DFT results

## high tridymite (silicon(IV) oxide), applied [1-100]–[11-20] shear of +4.5%
HSE06@PBE results
calculated energy gap: 7.08 eV
experiment: unstrained SiO2 (amorphous): band gap = 8.8 eV (photoconductivity threshold taken as the gap)

## Ca6MnN5 (calcium manganese nitride) [P63/mcm], AFM, alternating (0001) planes
DFT-PBEsol results
calculated energy gap: 0.84 eV

## ordered AlSe0.5S0.5 [Pmn21], +1% strain along the [001] axis, no transverse cell relaxation
HSE06@PBE results
calculated energy gap: 2.45 eV

## niobia (Nb2O5) [Cmmm], +2.4% uniaxial strain parallel to [100]
HSE06@PBE results
calculated energy gap: 3.32 eV
experiment: unstrained Nb2O5 (phase not stated): band gap = 3.4 eV (approximate)

## vanadium(V) sulfide (V2S5) [I4/mmm]
DFT-PBE results
calculated energy gap: 0.00 eV

## molybdenum(VI) sulfide (MoS3), 2D slab
DFT-HSE06 results
calculated energy gap: 0.94 eV

## ordered CdSe0.5Te0.5 [P3m1]
HSE06@PBE results
calculated energy gap: 0.86 eV

## scheelite-type CaMoO4 [I41/a], -1.5% biaxial strain in the (001) plane, other dimensions held
HSE06@PBE results
calculated energy gap: 5.26 eV
experiment: unstrained CaMoO4 (tetragonal scheelite, I41/a): band gap = 4.5 eV (single crystal, optical absorption)